Computed values

With r²SCAN, we obtain for monoclinic Cs2Rb3F6 (space group C2/m, No. 12) a mean Bader basin volume (Cs) of 35.5 Å³, a mean Bader basin volume (Rb) of 26.2 Å³ and a mean Bader basin volume (F) of 18.8 Å³.
With r²SCAN+U, we obtain for Fe2SnCl6 (space group C2/m) an energy above hull of 27 meV/atom, a density of 3.34 g/cm³ and a formation energy with spin-orbit coupling of -1.151 eV/atom.
With r²SCAN+rVV10, we obtain for trigonal SrAu2Te2 (space group P-3m1, No. 164) a mean Bader basin volume (Sr) of 19.0 Å³, a mean Bader basin volume (Au) of 28.8 Å³ and a mean Bader basin volume (Te) of 35.0 Å³.
Calculations on orthorhombic Rh2IrPt2 (space group Immm, No. 71) with r²SCAN yield a nearest neighbours (Rh–Rh) of 2.64 Å, a nearest neighbours (Ir–Pt) of 2.71 Å and a nearest neighbours (Rh–Ir) of 2.71 Å.
Calculations on rhombohedral Na3Tl3CoBr8 (space group R-3m, No. 166) with r²SCAN+U+rVV10 shifted to the HSE06 gap yield a refractive index at long wavelengths of 1.91, an electronic permittivity of 3.66, a refractive index at 589 nm of 1.97, a birefringence at long wavelengths of 0.097, a birefringence at 589 nm of 0.113 and a Abbe number of 22.
Calculations on orthorhombic indium gallium zinc oxide (space group Cmcm, No. 63) with HSE06 yield a calculated least direct gap of 2.82 eV and a calculated band gap with spin-orbit coupling of 2.74 eV. Experiment gives ZnInGaO4 (R-3m) a band gap of 3.27 eV (powder, optical gap).
With r²SCAN, we obtain for tetragonal ScRh2Al (space group P4/mmm, No. 123) an interband ε2 (3 eV) of 12 and an interband ε2 (5 eV) of 15.
With r²SCAN+U shifted to the HSE06 gap, we obtain for perovskite EuFeO3 a refractive index at long wavelengths of 2.39, an electronic permittivity of 5.72, a refractive index at 589 nm of 2.73, a birefringence at long wavelengths of 0.046, a birefringence at 589 nm of 0.119 and an onset of direct absorption at 1 per μm of 2.47 eV.